Calculated properties

tetragonal Ti4Ir2Co4NiPtAl4 (I-42m, #121), uniaxial strain ∥ [001]: +2% | r²SCAN | net magnetic moment: 0.37 μB per atom
Mo4Rh8Co3Ru (Cm) | r²SCAN | net magnetic moment: 0.27 μB per atom
rhombohedral PuAl3 (R-3m, #166) | PBEsol (remark: not the ground state) | net magnetic moment: 1.35 μB per atom
rhombohedral EuGe2P2 (R-3m, #166) | rev-vdW-DF2 | net magnetic moment: 1.40 μB per atom
orthorhombic CoFe (Pnma, #62) | HSE06 | net magnetic moment: 2.46 μB per atom [observed: CoFe (Pm-3m): saturation moment per atom 2.5 μB (0 K)]
tetragonal Fe2CoB2 (P4/mbm, #127) | r²SCAN | net magnetic moment: 1.25 μB per atom
tetragonal MoCo3Pt2Ni2 (P-4m2, #115), at p = 4 GPa | TM | net magnetic moment: 0.63 μB per atom
isoferroplatinum (FePt3) | LDA (remark: not the ground state) | net magnetic moment: 1.02 μB per atom [observed: Fe0.25Pt0.75 (alloy, Fm-3m): saturation moment per atom 0.94 μB (4.2 K, magnetization)]
monoclinic Mg2CrTaN4 (P2/m, #10), uniaxial strain ∥ [100]: +0.75% | r²SCAN | net magnetic moment: 0.00 μB per atom
Rb2AgCrI6 (P-3m1), spins ferromagnetic | HSE06 | net magnetic moment: 0.30 μB per atom
tetragonal MnPt3Ni4 (P4/mmm, #123), (001) in-plane biaxial strain of +1%, no out-of-plane cell relaxation | HSE06 (remark: not the ground state) | net magnetic moment: 1.11 μB per atom
tetragonal VNbO4 (P-4m2, #115) | PBEsol+SOC | net magnetic moment: 0.33 μB per atom
tetragonal MnFe2Al (I4/mmm, #139) | PBEsol (remark: doubtful) | net magnetic moment: 0.00 μB per atom [observed: MnFe2Al (L21): saturation moment per atom 0.395 μB (spontaneous magnetisation at 4.2 or 5 K)]
orthorhombic Fe4Co4PtNi (Amm2, #38), uniaxial strain ∥ [001]: -4.5% | r²SCAN | net magnetic moment: 1.93 μB per atom
rhombohedral AgNi2IO6 (R3, #146) | HSE06 (remark: not the ground state) | net magnetic moment: 0.40 μB per atom
hexagonal Hf2CoAl3 (P6_3/mmc, #194) | rSCAN | net magnetic moment: 0.29 μB per atom
L10 NiFe (P4/mmm), +6.75% shear strain between [001] and [110] | HSE06 | net magnetic moment: 1.83 μB per atom [observed: unstrained Fe0.5Ni0.5 (alloy, Fm-3m): saturation moment per atom 1.65 μB (magnetisation)]
rhombohedral CsReF6 (R-3, #148) | rMGGAC | net magnetic moment: 0.25 μB per atom
tetragonal NbTa2Fe3 (P4/mmm, #123) | r²SCAN | net magnetic moment: 0.51 μB per atom
hexagonal VNiSb (P6_3/mmc, #194) | PBEsol+SOC | net magnetic moment: 0.37 μB per atom
tetragonal CrCo5 (P4/mmm, #123) | r²SCAN | net magnetic moment: 1.40 μB per atom
orthorhombic TiVCr2N4 (Pmmm, #47), at p = 6 GPa | HSE06 (remark: doubtful) | net magnetic moment: 0.46 μB per atom
hexagonal MnCo3 (P6_3/mmc, #194), +2% isotropic strain within the (0001) plane | PBEsol | net magnetic moment: 0.54 μB per atom [observed: unstrained Co0.75Mn0.25 (alloy, Fm-3m): saturation moment per atom 0.5 μB (magnetisation)]
orthorhombic Ca4TiRuO8 (Cmmm, #65) | r²SCAN | net magnetic moment: 0.14 μB per atom
monoclinic Mg4NiO5 (C2/m, #12), spin-parallel state | TASK | net magnetic moment: 0.20 μB per atom
FeCuS3 (R-3) | HSE06 | net magnetic moment: 0.00 μB per atom
Fe6PtPdIr2 (P4mm) | PBEsol (remark: not the ground state) | net magnetic moment: 1.51 μB per atom
tetragonal Mg2Sc2Co (I4/mmm, #139), at p = 2 GPa | LDA | net magnetic moment: 0.07 μB per atom
monoclinic InFe5S8 (C2/m, #12) | vdW-DF2 | net magnetic moment: 0.13 μB per atom
tetragonal Fe3CoMnNi (P4mm, #99), +1.6% isotropic strain within the (001) plane | rMS-RPBEl | net magnetic moment: 1.89 μB per atom
rhombohedral VMn3Se6 (R-3, #148), +1.6% isotropic strain within the (0001) plane | r²SCAN | net magnetic moment: 1.40 μB per atom
Pt5FeZn4 (P4/mmm) | r²SCAN | net magnetic moment: 0.37 μB per atom